{"formula": "Sr₂ZrRuO₆", "sg": "I4/m", "case": "+2.4% [001] uniaxial strain", "xc": "DFT (PBEsol)", "net magnetization [μ_B/atom]": 0.2}
{"formula": "FePtNi₆", "sg": "P4/mmm", "xc": "BLYP", "net magnetization [μ_B/atom]": 0.9}
{"formula": "Au₃Fe", "sg": "C2/m", "xc": "PW91", "net magnetization [μ_B/atom]": 0.8, "expt.": "Au3Fe (alloy, Fm-3m): saturation moment per atom 0.725 μB"}
{"formula": "MoCoGe", "sg": "P6̄2m", "xc": "DFT (PBEsol)", "net magnetization [μ_B/atom]": 0.4}
{"formula": "Rb₄AgFeF₈", "sg": "C2/m", "case": "-1% [010] uniaxial strain", "xc": "DFT (PBEsol)", "remark": "not the ground state; doubtful: the k-mesh, or the interpolation on it, may be too coarse", "net magnetization [μ_B/atom]": 0.3}
{"formula": "FeZnSSe", "sg": "Cm", "case": "lattice fixed to that of MnZnSSe", "xc": "DFT (PBE)", "net magnetization [μ_B/atom]": 0.0}
{"formula": "Ag₂FeSiO₄", "sg": "Pc", "xc": "r2SCAN meta-GGA", "net magnetization [μ_B/atom]": 0.5}
{"formula": "MnP-type FeP", "case": "applied [100]–[001] shear of +4.5%", "xc": "r2SCAN meta-GGA", "net magnetization [μ_B/atom]": 0.0}
{"formula": "MnRhAsBi", "sg": "P3m1", "xc": "DFT (PBE)", "net magnetization [μ_B/atom]": 1.0}
{"formula": "V₂WCo₉", "sg": "R3m", "xc": "DFT (PBE)", "net magnetization [μ_B/atom]": 0.0}
{"formula": "La2V6Co11", "sg": "R-3m", "xc": "DFT (PBE)", "net magnetization [μ_B/atom]": 0.3}
{"formula": "Mg₃MnSi₂O₈", "sg": "P2₁/c", "xc": "PBE+U", "net magnetization [μ_B/atom]": 0.4}